{"compound": "Sc5Hf2B13(0 0 1) surface", "space_group": "Pm, monoclinic", "method": "DFT (r2SCAN)", "surface formation energy [J/m2]": 2.57}
{"compound": "Tl2Ge7S8", "space_group": "P21/c, monoclinic", "method": "hybrid DFT (HSE06)", "theoretical bandgap [eV]": 1.05}
{"compound": "ZrTi5N5", "space_group": "P1", "method": "DFT (r2SCAN)", "formation energy from the elements [eV per atom]": -1.81}
{"compound": "Co31Pt9Cu6Ge2", "space_group": "P3m1", "method": "DFT (r2SCAN)", "bulk modulus B [GPa]": 211}
{"compound": "LiGaO2", "space_group": "I-42d, tetragonal", "experiment": "LiGaO2 (Pna21): linear thermal expansion coefficient = 13.6 10⁻⁶/K (along c, 293 to 1423 K, high-temperature X-ray powder diffraction)", "method": "r²SCAN, quasi-harmonic to first order", "average linear CTE at 300 K (r2SCAN) [10⁻⁶/K]": 9.0, "r2SCAN average linear TEC in the range 300–1000 K [10⁻⁶/K]": 11.9, "Grüneisen γ (300 K, r²SCAN)": 0.90, "(∂P/∂T)_V at 300 K (r2SCAN) [MPa/K]": 2.48}
{"compound": "NiGaAl", "space_group": "F-43m", "system": "(331) surface, no spin", "method": "DFT (r2SCAN)", "surface formation energy [J/m2]": 1.54}
{"compound": "Mg4MnO4N", "space_group": "I4/mmm, tetragonal", "method": "r²SCAN+rVV10", "largest site-resolved magnetic moment [μ_B]": 3.41, "saturation magnetization [T]": 0.00, "absolute spin polarisation at the Fermi level [%]": 0.00, "FM stabilisation energy against the most favourable competing order [meV per magnetic atom]": -124}
{"compound": "delafossite AgFeO2", "space_group": "R-3m, rhombohedral", "experiment": "density = 6.39 g/cm³ (delafossite, single crystal, Berman balance in toluene)", "method": "DFT (r2SCAN)", "density [g/cm³]": 6.57, "decomposition energy ΔE_d (compound minus competing phases) [meV/atom]": -6, "cohesive energy per atom [eV per atom]": 4.42}
{"compound": "CsTcO4(0 0 1) surface", "space_group": "Pbcn, orthorhombic", "method": "r²SCAN+rVV10", "remark": "perhaps lowered by a distortion", "surface formation energy [J/m2]": 0.17}
{"compound": "4H-Si", "space_group": "P63/mmc", "method": "DFT (r2SCAN)", "formation energy from the elements [eV per atom]": 0.00}
{"compound": "Cd3Zn", "space_group": "P63/mmc, hexagonal", "system": "face: (0 0 1)", "method": "r²SCAN+rVV10", "remark": "with most of the surface rearranged", "contribution of {0001} to the surface area of the equilibrium crystal shape (ECS) [%]": 33}
{"compound": "HgInAlTe4", "space_group": "I-4, tetragonal", "system": "H(i) center", "method": "the study of a defect (r²SCAN, against HSE06's band edges)", "ΔH_f of the defect at E_F = E_VBM + E_g/2 in its most favorable growth limit [eV]": 1.52}
{"compound": "Ni9Pt", "space_group": "P4/m, tetragonal", "method": "DFT (r2SCAN)", "specific surface energy of the easiest face in its most favourable termination [J/m2]": 2.01, "electron work function for the energetically most favorable surface orientation and termination [eV]": 4.90, "top-view Pt coverage of the most stable facet [%]": 10}
{"compound": "LiBaSb", "space_group": "P63/mmc, hexagonal", "method": "G0W0 with spin-orbit coupling", "theoretical bandgap [eV]": 1.46}
{"compound": "FeOF", "space_group": "Cmmm, orthorhombic", "method": "r²SCAN+U", "bulk modulus B [GPa]": 157}
{"compound": "Ta2C", "space_group": "R-3m", "system": "(10-14) surface", "method": "DFT (r2SCAN)", "surface formation energy [J/m2]": 2.52}